DFT results

We ran HSE06 on Ho3GaO6 (Cmc21) and found that its crystallographic density Dx is 8.44 g/cc and its energy above the convex hull of competing phases is 5 meV per atom. We ran r2SCAN+rVV10 on the (100) surface of ZnGa3ON3 (P1) and found that its E_surf is 1.87 J/m^2. We ran r²SCAN on tetragonal CuHg₂AlTe₄ (I4̄, #82) and found that its formation energy per atom is -0.32 eV/atom. When orthorhombic ZrTiN(001) surface (Pmmn, #59) is calculated with r²SCAN, the E_surf is 1.95 J/m^2. When orthorhombic GaSb₃O₆ (Cmc2₁, #36) is calculated with HSE06 with spin-orbit coupling where it matters, at 300 K, the electron density-of-states effective mass (HSE06) is 1.42 m_e. We ran HSE06 on monoclinic Sr₂Mg(BO₃)₂ (C2/m, #12) and found that its calculated minimum direct band gap is 6.53 eV and its calculated band gap including spin-orbit coupling is 6.53 eV. As measured, it has an optical gap of 7.21 eV (single crystal, UV cut-off edge in transmission). When shandite-type Rh₃Pb₂S₂ is calculated with r²SCAN, the net magnetization is 0.00 μB per atom. We ran HSE06 on AlNbO4 (Pbcn) and found that its calculated band-gap energy is 4.25 eV. We ran HSE06 on rhombohedral BiSb₃Te₆ (R3m, #160) and found that its calculated minimum direct band gap is 0.59 eV and its calculated band gap including spin-orbit coupling is 0.08 eV. When BiSb3Te6 (alloy, R-3m) is measured, the band gap is 0.17 eV (FTIR absorption edge). We ran r²SCAN on tetragonal Pd₄ZnIn₃ (P4/mmm, #123) and found that its crystallographic density Dx is 10.47 g/cc, its energy above the convex hull of competing phases is 22 meV per atom, its cohesive energy per atom is 3.69 eV/atom and its electronic DOS g(EF) is 0.33 per eV per atom. We ran r²SCAN on the (201) surface of Pd5Al2Si (Pbam) and found that its vacuum work function is 4.88 eV. When a neutral N-site vacancy (V(N)) in orthorhombic Zr₂ZnN (Cmcm, #63) (N-rich) is calculated with r²SCAN, the formation enthalpy is 4.16 eV. When triclinic Hf₁₅ReO₃₂ (P1, #1) is calculated with r²SCAN (remark: the magnetic order is undecided), the highest magnetic moment on any atom is 1.44 μB, the μ_0M_s is 0.07 T and the energy gain of the FM state over the most stable alternative spin configuration is 0.0 meV per magnetic atom. When monoclinic Na₂Ni₂C₁₂O₁₂·2H₂O (P2₁/c, #14) is calculated with r²SCAN, the atomic volume is 10.3 Å³/atom. We ran r2SCAN+rVV10 on FeB-type titanium monoboride and found that its shear modulus is 205 GPa and its Young's modulus is 469 GPa. In experiments on TiB (Pnma), the Young's modulus is 467 GPa (whisker). When orthorhombic Bi₂Fe₄O₉ (Pbam, #55) is calculated with r²SCAN, the elongation of the crystal's equilibrium form is 1.23, the flatness of the Wulff polyhedron is 1.027, the weighted surface energy of the Wulff shape is 0.92 J/m^2, the formation energy E_f of 5 nm NPs is -1.454 eV/atom and the sphericity of the equilibrium crystal shape is 0.93. When L21 Co₂TaAl is calculated with r²SCAN, the formation energy per atom is -0.50 eV/atom. We ran an optimally tuned hybrid (PBE-based) on tetragonal Cu₂GaAlS₄ (I4̄, #82) and found that its tuned amount of Fock exchange in the short range is 25.5 % and its spread of the Wannier function used for tuning is 3.47 Å². When rhombohedral Y₂Al₃Si(101̄7) surface (R3̄m, #166) is calculated with r²SCAN, the vacuum work function is 3.27 eV. When orthorhombic Mg₃Ir₄Sn (Pmmm, #47) is calculated with r²SCAN, the minimum site-exchange energy of two unlike atoms is -0.76 eV. When tetragonal Mn₁₁Pd₂₁ (P4/mmm, #123) is calculated with r²SCAN, the elongation of the crystal's equilibrium form is 1, the flatness of the Wulff polyhedron is 1, the weighted surface energy of the Wulff shape is 1.596 J/m^2 and the formation energy E_f of 5 nm NPs is -0.250 eV/atom. When cubic RbNpO₃ (Pm3̄m, #221) is calculated with r2SCAN+rVV10, the highest magnetic moment on any atom is 1.83 μB and the μ_0M_s is 0.00 T. We ran DD-RSH-CAM with spin-orbit coupling on monoclinic SnI₄ (stannic iodide) (P2₁/c, #14) and found that its calculated DD-RSH-CAM Eg(min. direct) − Eg(fundamental) is 0.06 eV. We ran r²SCAN on CdBe4Te5 (I-4) and found that its crystallographic density Dx is 5.27 g/cc, its energy above the convex hull of competing phases is 26 meV per atom and its cohesive energy per atom is 3.22 eV/atom. When monoclinic Sr₂RuTaO₆ (C2/m, #12) is calculated with r²SCAN, the net magnetization is 0.10 μB per atom. We ran r2SCAN+rVV10 on rhombohedral HfNbC₂ (R3̄m, #166) and found that its formation energy per atom is -0.92 eV/atom. When tetragonal VZnAl₂(112) surface (I4/mmm, #139) (slab: large) is calculated with BEEF-vdW, on RPBE's structures, the E_ads(H) from BEEF-vdW is -0.33 eV, the adsorption energy ΔE_ads of OH calculated with the BEEF-vdW functional is -1.12 eV and the BEEF-vdW adsorption energy difference E_ads(H) − E_ads(OH) is 0.79 eV. We ran r²SCAN on cubic Mg₆VO₈ (Fm3̄m, #225) and found that its atomic volume is 9.9 Å³/atom. We ran HSE06 on triclinic CaBi₆O₄(PO₄)₄ (P1̄, #2) and found that its calculated minimum direct band gap is 5.03 eV. When BiCrO3 (C2/c) is calculated with r2SCAN+rVV10, the formation energy per atom is -1.91 eV/atom. When magnesium metagermanate ilmenite is calculated with r²SCAN, the crystallographic density Dx is 4.96 g/cc, the energy above the convex hull of competing phases is 9 meV per atom and the cohesive energy per atom is 5.16 eV/atom. Experiment gives it a density of 4.97 g/cm³ (ilmenite). We ran PBEsol on tetragonal Pd₂Bi (I4/mmm, #139) and found that its formation energy per atom is -0.26 eV/atom.